zinc-blende InP (space group F4̄3m) by DFT (PBEsol) (remark: doubtful) -> relative permittivity εr (electronic contribution, averaged over directions) 12.82, directionally averaged long-wavelength refractive index 3.581; vs expt.: electronic permittivity = 9.6 (300 K), refractive index = 3.05 (at 10000 nm)
GeSb₂S₄ (space group R3m), gallium dopant on a germanium site, sublattice concentration 1/4 by rev-vdW-DF2 -> substitutional energy -0.20 eV
ferroelectric LiNbO₃ by SevenNet-0 (machine-learned potential) -> cell volume per atom 11.1 Å³ per atom; vs expt.: volume = 10.63 Å³/atom (293 K, diffraction)
Ge₂Si (space group C2/m) by PET-OMAD-S (machine-learned potential) -> E_f 0.01 eV per atom
YSc₄Al₂N₇ (space group Cm) by DFT (PBEsol) -> density 4.557 g/cm3, mean nearest-neighbor separation 2.125 angstrom, a 13.81 angstrom, length of lattice vector b 3.130 angstrom, lattice constant c 7.675 angstrom, conventional-cell β 112.4 degrees
LuScPt₂Bi₂ (space group R3m) by DFT (PBE) -> a 4.673 angstrom, lattice constant c 22.90 angstrom, density 11.82 g/cm3, mean nearest-neighbor separation 2.833 angstrom, separation of the closest pair of atoms 2.810 angstrom
alpha-CdSO₄, nitrogen dopant on an oxygen site (site 3 of 3), sublattice concentration 1/16 by DFT (PBEsol) -> M_tot per cell 1 μ_B, largest single-site spin moment (m_max) 0.452 μ_B
Al3As2Sb (space group Imm2), neutral Sb vacancy, 30-atom cell by AM05 (remark: doubtful: the moment doesn't fit the electron count, so bands are partly filled on this k-mesh) -> M_tot per cell 0.556 μ_B, largest single-site spin moment (m_max) 0.135 μ_B
LiCl (space group Immm), Cd substituting for Li, under +1.5% of biaxial strain in the (110) plane, 1 in 27 by DFT (LDA) -> M_tot per cell 0.966 μ_B, largest single-site spin moment (m_max) 0.329 μ_B
zinc-blende BeS(110), 15.5 Å thin film by HSE06@PBE -> E_vac − E_CBM 3.29 eV
GaAl2P3 (space group I-4m2), (100) surface, 5.8 Å film by DFT (PBE) -> E_vac − E_CBM 5.07 eV
MgSnAs₂(112̄0) (space group R3m), 8.6 Å thin film by revPBE -> theoretical Eg (direct) 0.693 eV
Ru₂Rh(001) (space group C2/m), 18.4 Å thin film by SevenNet-0 (machine-learned potential) -> surface energy σ 2.30 J/m^2
orthorhombic CdSnO₃, gallium dopant on a cadmium site, sublattice concentration 1/8 by DFT (PBEsol) -> a 5.574 angstrom, length of lattice vector b 7.967 angstrom, lattice constant c 5.491 angstrom, average distance from the impurity site to the 8 nearest atoms 2.466 angstrom, ΔV_atom/V_atom -0.045 %
MgZnIn₄O₈ (space group F4̄3m) by AM05 -> theoretical bandgap 1.51 eV
WAlBi (space group I4mm) by DFT (PBE) -> lowest optical phonon frequency at Γ (imaginary shown as negative) 113.0 1/cm